Calculated properties

According to DFT (PBEsol), orthorhombic ordered W0.25Mo0.75O2 (space group Cmmm, no. 65) (remark: doubtful: it includes the strain energy of another functional's geometry) has an energy of formation of -2.00 eV per atom.
At the SCAN level, rhombohedral TiMg2GeO6 (space group R3, no. 146) (ε_[0001] = +0.8%, uniaxial) shows a calculated band gap of 3.70 eV.
According to DFT (PBE), tetragonal Ni2Fe3 (space group P4/mmm, no. 123) (under biaxial strain of +1.5% in the (100) plane, other dimensions fixed) has a density of states within about 0.2 eV of the Fermi level of 0.705 states/eV per atom, a spin polarisation near the Fermi level of -46.83 %, a largest spin moment on one atom of 2.683 μB and a mean in-plane stress, positive in tension of 6.103 GPa. Measurements on unstrained Fe0.6Ni0.4 (alloy, Fm-3m) find an ordered moment of 2.44 μB (polycrystal, for Fe, 298 K, disordered, neutron scattering).
According to DFT (PBE), InGa2N3 (space group I-4m2) has a calculated smallest direct gap of 0.745 eV.
At the DFT (PBE) level, PbF2 (space group Fm-3m) (+4.5% shear strain between [110] and [001]) shows an energy relative to the unstrained cell of 2.280 meV/atom and a shear stress of 0.902 GPa.
According to DFT (PBEsol), MnTe (space group Cmc21) (+0.75% uniaxial strain along [010]) has a largest spin moment on one atom of 4.035 μB. Measurements on unstrained MnTe (NiAs type, P63/mmc) find an ordered moment of 5 μB (for Mn).
At the DFT (LDA) level, Ga2NAs (space group P-4m2) (+3.38% shear strain between [100] and [001]) shows an energy relative to the unstrained cell of 4.047 meV/atom and a shear stress of 2.360 GPa.
According to DFT (PBE), monoclinic dichromium pentafluoride (space group C2/c, no. 15) (ε_[010] = -1.5%, uniaxial) has a volume of 13.2 Å³ per atom. Measurements on unstrained Cr2F5 (C2/c) find a volume of 12.85 Å³/atom (diffraction).